Computed values

## CaGa2As2 in R-3m
DD-r2SCANH with spin-orbit coupling results
theoretical bandgap: 0.5 eV

## SrRh4P3 in P4/mmm
DFT-r2SCAN results
D_calc: 7.37 g/cm³
density of states at the Fermi level: 0.32 per eV per atom

## Cu3Be4As in Im-3m
DFT-r2SCAN results
cell volume per atom: 10 A^3/atom

## La3ONSe2 in C2/m
DFT-HSE06 results
magnetization M: 0.0 μB per atom

## Na8Ni3Ga4 in P4/nmm
r2SCAN+rVV10 results
cell volume per atom: 26 A^3/atom

## Hg3TiGeF10 in P21
DFT-HSE06 results
theoretical bandgap: 3.4 eV

## KP2N3F2 in P321
DFT-r2SCAN results
magnetization M: 0.0 μB per atom

## RbSn2(PO4)3 in R-3c
DFT-r2SCAN results
cell volume per atom: 14 A^3/atom
lab value: RbSn2(PO4)3 (R-3): volume = 13.39 Å³/atom (293 K, diffraction)

## Sn2Re6Se11 in R-3c
a learned potential, on a structure that the potential relaxed and DFT didn't results
MLIP-relaxed volume (no DFT relaxation): 21.72 A^3/atom
MLFF formation energy E_form of the MLFF-optimised structure without DFT re-optimisation: -0.404 eV/atom
MLIP energy above competing phases (MLIP-relaxed structure, no DFT relaxation): 25 meV atom⁻¹

## VO2F (vanadium dioxyfluoride) in P21/m
r2SCAN+rVV10 results
cell volume per atom: 12 A^3/atom

## Ba2NbO2F3 in I-4m2, wavelength: 633, thickness: 10
r2SCAN+rVV10, from the optical spectrum results
plasma frequency of the conduction electrons: 2.20 eV

## Mg2AsI in R-3m
r2SCAN+rVV10, averaged at 300 K results
average hole effective mass: 0.675 mₑ